Calculated properties

trigonal RbPbMn2Cl8 (P-3) / r2SCAN+U+rVV10 / computed bandgap: 0.21 eV
hexagonal ThCd3 (P63/mmc) / DFT-r2SCAN / principal EFG component Vzz at the Th site: 12.6 ×10²¹ V/m² / ηQ(Th): 0.00 / Th quadrupolar coupling constant CQ (absolute value): 944 MHz / highest Th NQR frequency: 283 MHz / principal EFG component Vzz at the Cd site: 7.85 ×10²¹ V/m² / ηQ(Cd): 0.73
tetragonal BaSnAs2 (I4/mcm) / r2SCAN+rVV10 / absorptive part of the interband relative permittivity at 0.5 eV: 0.01 / absorptive part of the interband relative permittivity at 0.75 eV: 0.00 / absorptive part of the interband relative permittivity at 1 eV: 0.10 / absorptive part of the interband relative permittivity at 1.25 eV: 0.23 / absorptive part of the interband relative permittivity at 1.5 eV: 0.93 / absorptive part of the interband relative permittivity at 2 eV: 8.4
monoclinic Ta2Nb3 (C2/m) / DFT-r2SCAN / ΔEf: -0.01 eV per atom
rhombohedral Cs4Y3NpTe8 (R-3m) / r2SCAN+rVV10 / electron density-of-states effective mass: 0.59 m_e / effective density of states for electrons at T = 300 K: 1.1e+19 cm^-3 / energy of the next same-spin conduction band above the lowest conduction band: 0.00 eV / energy distance to the bottom of the conduction band of opposite spin: 0.09 eV / hole effective mass mh*: 0.92 m_e / valence band DOS mass: 0.63 m_e
triclinic Pd8Cu3Au8 (P-1) / DFT-r2SCAN / DOS(EF) (with SOC): 0.37 per eV per atom
monoclinic NiGa2CrO6 (C2/c) / r2SCAN+U / principal EFG component Vzz at the Ni site: -0.46 ×10²¹ V/m² / ηQ(Ni): 0.55 / Ni quadrupolar coupling constant CQ (absolute value): 1.81 MHz / highest Ni NQR frequency: 0.947 MHz / principal EFG component Vzz at the Ga site: -3.81 ×10²¹ V/m² / ηQ(Ga): 0.53
monoclinic Pd2Ag2Ga7 (C2/m) / DFT-r2SCAN / Fermi-level density of states: 0.27 per eV per atom
Sr2LaPaP4 (P2/m) / DFT-HSE06 / computed minimum vertical gap between the valence and conduction bands: 0.84 eV / computed energy gap including spin-orbit interaction: 0.71 eV / computed smallest direct gap including spin–orbit coupling (SOC): 0.79 eV
trigonal RbTmSnI6 (P312) / DFT-HSE06 (remark: 4f levels left out) / computed minimum vertical gap between the valence and conduction bands: 3.58 eV / computed energy gap including spin-orbit interaction: 3.30 eV / computed smallest direct gap including spin–orbit coupling (SOC): 3.30 eV
monoclinic Ca2GaBiP (P21/m) / r2SCAN+rVV10 / Fermi-level density of states: 0.39 per eV per atom
BaDy2CoO5 (Pnma) / DFT-HSE06 (remark: 4f moments left out) / maximum absolute local magnetic moment on Co (atomic-sphere integration): 2.52 μ_B
tetragonal MnFe2Pt (I4/mmm) / DFT-r2SCAN / DOS(EF) (with SOC): 0.62 per eV per atom / E_coh (SOC): 4.62 eV per atom
monoclinic C5H3N2S2 (P21) / r2SCAN+rVV10 / mean atomic volume: 11.6 Å³ per atom; vs measured: volume 12.43 Å³/atom (296 K, diffraction)
cubic Ti2IrAl (F-43m) / DFT-r2SCAN (remark: metallic, and in good metals electrons carry most of the heat) / K/μ: 2.23 / longitudinal elastic wave velocity (vl): 5.75 km s⁻¹ / S-wave velocity VS: 3.05 km s⁻¹ / mean acoustic wave velocity: 3.41 km s⁻¹ / Debye characteristic temperature: 411 K / lower limit of lattice thermal conductivity: 1.1 W/m-K
tetragonal Hf2Pd9Sn (P4/mmm) / DFT-r2SCAN / real part ε1 of the complex permittivity for 633 nm light: 12 / imaginary relative permittivity (2nk) at 633 nm: 31